* rhombohedral La6BiO12 (R-3): r²SCAN maximum atomic magnetic moment μ_max 0.16 μB, volume magnetization μ0M 0.04 T, absolute spin polarisation at the Fermi level 99 %, energy by which FM order is favored over the best competing order 11 meV per magnetic atom
* orthorhombic Rb2Sn3O7 (Pnma): r²SCAN self-trapped hole level depth 1.18 eV, stabilisation energy of the self-trapped hole relative to the delocalised hole 0.27 eV, O-site self-trapped hole (STH) level above the valence band edge 1.18 eV
* orthorhombic ZnSnN2(110) surface (Pna21): r²SCAN E_surf 1.6 J/m2
* cubic Ti6Pd7Al16 (Fm-3m): r²SCAN formation energy per atom -0.7 eV per atom
* orthorhombic Ti4BN2 (Cmcm), dilute-limit Ca incorporation: r²SCAN Ca solution enthalpy 2.22 eV, solution energy of Ca referenced to its chemical potential at saturation 2.22 eV, ΔV per Ca atom 8.7 Å^3
* orthorhombic MnAlGe (Imm2): r²SCAN maximum atomic magnetic moment μ_max 2.90 μB, volume magnetization μ0M 0.00 T, absolute spin polarisation at the Fermi level 0.00 %, energy by which FM order is favored over the best competing order -184 meV per magnetic atom [observed: MnAlGe (Cu2Sb type, P4/nmm): ordered moment = 1.7 μB (for Mn, M(I) site); MnAlGe (tetragonal, P4/nmm): saturation magnetisation = 0.369 T (single crystal, 298 K, magnetization curves)]
* ScInSe2 (R-3m): HSEsol average volume per atom 25 Å3/atom
* ZrTiC2 (R-3m), (10-14) surface: PBEsol work function φ 4.3 eV
* hexagonal ThNi2 (P6/mmm): r²SCAN average volume per atom 18 Å3/atom [observed: volume = 17.34 Å³/atom (diffraction)]
* orthorhombic Hf3C2 (Fddd): r²SCAN calculated density 12.45 g/cm³, decomposition energy (negative if stable) -13 meV atom⁻¹, cohesive energy per atom 7.79 eV per atom, density of states at the Fermi level 0.27 per eV per atom
* orthorhombic NaMn2N3 (Cmc21), neutral V_N, nitrogen-rich environment: r²SCAN energy of formation 1.2 eV
* rhombohedral SrSn3 (R-3m): PBEsol formation energy per atom -0.5 eV per atom
* rhombohedral SmZnPO (R-3m): the study of doping limits (r²SCAN, against HSE06's band edges) E_CBM − E_pin for n-type doping 0.51 eV, p-type doping limit above the VBM -0.66 eV, lower of the two doping limits, each measured into the gap from its band edge -0.66 eV
* tetragonal Th2Au3 (P4/mbm): r²SCAN formation energy per atom -0.7 eV per atom
* monoclinic Mg3CuGa3 (C2/m): r²SCAN calculated density 4.50 g/cm³, decomposition energy (negative if stable) 30 meV atom⁻¹, cohesive energy per atom 2.67 eV per atom, density of states at the Fermi level 0.31 per eV per atom
* rhombohedral Y3MoO6(11-23) surface (R-3): r²SCAN E_surf 1.4 J/m2
* triclinic As16S17 (P1), Ge_As: r²SCAN+rVV10, against HSE06's band edges deepest defect transition level, from the nearer of the VBM and CBM 0.84 eV, donor energy level below the bottom of the conduction band 1.69 eV, acceptor transition level relative to the valence band maximum 0.84 eV, classical capture barrier 0.68 eV, acceptor-related photoluminescence band maximum ħω_max 1.20 eV
* monoclinic La2GaN3 (C2/c): HSE06 calculated direct band gap 2.78 eV, calculated E_gap with SO coupling 2.63 eV
* orthorhombic BaZnGeSe4 (Ama2): r²SCAN magnetization M 0.0 μB/atom
* tetragonal InAlP2 (P-4m2), Au_In: r²SCAN, against HSE06's band edges donor energy level below the bottom of the conduction band 1.91 eV, acceptor transition level relative to the valence band maximum 0.74 eV, deepest defect transition level, from the nearer of the VBM and CBM 0.93 eV, defect-related photoluminescence (PL) peak energy 1.20 eV, classical capture barrier 2.62 eV
* monoclinic Hf3NiSi3(113) surface (C2/m), without spin polarization: r²SCAN work function φ 4.4 eV
* monoclinic Sr2Al3Ge (Cm): r²SCAN formation energy per atom -0.3 eV per atom
* Nd5Se2S2 (R-3m), (0001) surface: r²SCAN (remark: on (0001), with the saddle 0.23 eV below the gas) kinetic barrier to dissociative adsorption of NH3 gas with the r2SCAN meta-GGA 0.00 eV
* trigonal Al4V2O9 (P-3c1): r²SCAN+U calculated density 4.31 g/cm³, decomposition energy (negative if stable) 36 meV atom⁻¹